crystal; symmetry; system; theory; remark; volume [Å³/atom]; experiment
La2Pt3In3 intermetallic; Amm2, orthorhombic; -; LDA; -; 22.0; -
ordered Mg0.5Cd0.5S; P3m1, trigonal; -; MACE-MPA-0+D3(BJ) (machine-learned potential); -; 23.8; -
TmTlTe2; R-3m; -; MACE-MPA-0 (machine-learned potential); not the ground state; 34.7; -
Zr5Zn intermetallic; P4/mmm, tetragonal; -; WC; -; 20.9; -
ordered Zr0.5Ti0.5Te2; P2/m, monoclinic; biaxially strained by -1.2% in the (100) plane; rev-vdW-DF2; -; 27.7; -
TiIr2Ga intermetallic; I4/mmm, tetragonal; -1% uniaxial strain parallel to [001]; HSE12s; -; 14.1; -
lead zinc oxide PbZn7O8; P3m1, trigonal; -; MACE-MPA-0+D3(BJ) (machine-learned potential); -; 13.1; -
SrPdAl intermetallic; P-62m, hexagonal; -; r²SCAN; -; 22.4; -
Zn6Hg2S6TeSe; Imm2; +1.6% biaxial strain in the (001) plane; PET-OMat-S (machine-learned potential); -; 23.6; -
BaVAs2O8; C2/m; at 15 GPa; PBEsol; -; 11.7; BaVAs2O8 (P21/c) at ambient pressure: volume = 13.99 Å³/atom (diffraction)
uranium rhodium phosphide URhP2; P4/nmm, tetragonal; -; r²SCAN; -; 16.5; -
PtSeO4; Cmcm; -; r2SCAN+rVV10; -; 11.7; -
magnesium platinum oxide Mg2PtO4; Cmmm, orthorhombic; -; r²SCAN; -; 11.0; -
Cd2LaPt; Cmcm; -; HSE06; -; 23.5; -
L12 VRh3; -; biaxially strained by +1.6% in the (001) plane; PBEsol; -; 13.5; unstrained VRh3 (Pm-3m): volume = 13.66 Å³/atom (diffraction)
alpha-tin(II) sulfide; Pnma, orthorhombic; biaxially strained by +1.6% in the (001) plane; r²SCAN; -; 25.8; unstrained SnS (Pnma): volume = 24.19 Å³/atom (diffraction)
aluminum lanthanum silicide Al2LaSi2; P4/mmm, tetragonal; -; vdW-DF2; -; 21.2; -
iron cobalt germanide Fe2CoGe; F-43m, cubic; -1% uniaxial strain parallel to [001]; PBEsol; -; 11.1; -
CO2 (carbon dioxide); Pbcn, orthorhombic; -; LDA; -; 11.8; CO2 (Pa-3): volume = 14.82 Å³/atom (150 K, diffraction)
V6CrRu intermetallic; Cmmm, orthorhombic; under 20 GPa; r²SCAN; -; 12.0; -
LiNbO3-type ZnGeO3; R3c; at 1.5 GPa; LDA; -; 9.4; -
Ti5WRu4; P4/mmm; -; MACE-MPA-0 (machine-learned potential); -; 14.8; -
Cr4GaTe4Se4; F-43m, cubic; -; SevenNet-0 (machine-learned potential); -; 26.3; -
γ-titanium monoaluminide; -; +1% uniaxial strain parallel to [001]; EAM (force field); -; 16.8; -